Computed values

Compound & Symmetry & Case & Method & Remark & Result & measured \\
\hline
B2 ScAl (1 1 0) surface & - & 21.3 Å slab & WC & - & average DOS within approximately ±0.2 eV of the Fermi level 0.516 states/eV per atom & - \\
O4 Si1 Sn1 & C222$_1$ & - & r2SCAN meta-GGA & - & E$_{form}$ -2.21 eV atom⁻¹ & - \\
Al1 B1 Sb2 & R3m & - & GGA-PBE & - & E$_{form}$ 0.30 eV atom⁻¹ & - \\
In1 N1 (10-10) surface & - & 15.5 Å slab & PBE+D3 & doubtful: it includes the strain energy of another functional's geometry & surface energy σ 1.41 J m⁻² & - \\
Hf1 O4 Ti1 & I-4m2 & F$_{O}$ (next to 1 Hf and 2 Ti), 1/20 substitution & DFT-LDA & doubtful & M$_{tot}$ per cell 0.073 μB; highest spin magnetic moment among all atomic sites 0.019 μB & - \\
B1 RbH & - & - & r2SCAN+rVV10 & - & computed band gap 3.22 eV & optical gap = 4.91 eV (at an unstated temperature, by optical transmission) \\
Bi1 In2 Sb1 & P4mm & 2D slab, 1L & r2SCAN meta-GGA & - & computed band gap 0.00 eV & - \\
1T-HfSe2 & P-3m1 & sheet, 4 layers & DFT-LDA & doubtful: the gap is so narrow that the bands may be crossed or inverted & computed band gap 0.14 eV & bulk HfSe2 (1T octahedral layered, P-3m1): band gap = 1.13 eV \\
Mo1 Si1 Zr1 & Fmmm & - & GGA-PBE & - & average DOS within approximately ±0.4 eV of the Fermi level 0.738 states/eV per atom & - \\
In4 S2 Se1 Te1 & Pm & 2D slab, N = 2 layers & DFT-LDA & doubtful & EA 5.33 eV & - \\
Sr2LaTaAs4 & C2/m & (100) surface, 21.4 Å film & revPBE & doubtful & average DOS within approximately ±0.2 eV of the Fermi level 0.288 states/eV per atom & - \\
Fe2CoPd & P4/mmm & (110) surface, 5.7 Å film & PET-OMat-S (machine-learned potential) & - & surface energy σ 2.00 J m⁻² & - \\
Mn3Fe3GaP & P-4m2 & - & GGA-PBEsol & - & average DOS within approximately ±0.4 eV of the Fermi level 0.790 states/eV per atom; spin polarization near E$_F$ -4.43 %; highest spin magnetic moment among all atomic sites 2.088 μB & - \\
L21 TiFe$_2$Sn & - & - & r2SCAN meta-GGA & - & volume per atom 13.4 Å³/atom & volume = 13.96 Å³/atom (diffraction) \\
C2 Mo1 Ti1 & R-3m & B$_{C}$, 1/14 substitution & r2SCAN meta-GGA & - & a 3.061 angstrom; c-axis length 15.18 angstrom; doped-site bond distance d$_{avg}$, averaged over the 6 nearest neighbours 2.202 angstrom; per-atom volume change ΔV/V$_0$ 0.589 % & - \\
tetragonal HfO$_2$ & - & - & HSE06 hybrid DFT & - & computed widest band gap in the vicinity of the Fermi level 6.300 eV; computed gap between the highest occupied and lowest unoccupied levels 6.300 eV & HfO2 (amorphous): band gap = 5.7 eV (electron energy loss spectroscopy) \\